DD-RSH-CAM with spin-orbit coupling run on Ba₂BiInSe₅ (Cmc2₁), based on the r²SCAN-rVV10 crystal structure finished: calculated least direct gap = 2.22 eV
PBE0 run on α′-NaV₂O₅ finished: calculated least direct gap = 2.29 eV [experimental value: optical gap = 0.9 eV (single crystal, 300 K, ellipsometry)]